DFT results

Tl2Mn2O7 in Fd-3m; PBE+U; cell parameter a: 10.08 angstrom [observed: a = 9.89 Å]
S2 Se1 Ti3 in Cm; GGA-PBEsol; cell parameter a: 8.625 angstrom; unit-cell parameter b: 3.270 angstrom; c-axis lattice parameter: 6.526 angstrom; calculated density: 5.276 g cm⁻³; nearest-neighbor distance averaged over all atoms: 2.453 angstrom; interaxial angle β in the conventional cell: 101.3 degrees
C1 N1 V2 in P-3m1, non-spin-polarized; GGA-PBEsol; cell parameter a: 2.774 angstrom; c-axis lattice parameter: 10.49 angstrom; calculated density: 6.076 g cm⁻³; nearest-neighbor distance averaged over all atoms: 2.067 angstrom
Y3Sb3V2O14 in C2; PBE+U; cell parameter a: 12.43 angstrom; unit-cell parameter b: 7.430 angstrom; c-axis lattice parameter: 7.253 angstrom; interaxial angle β in the conventional cell: 123.2 degrees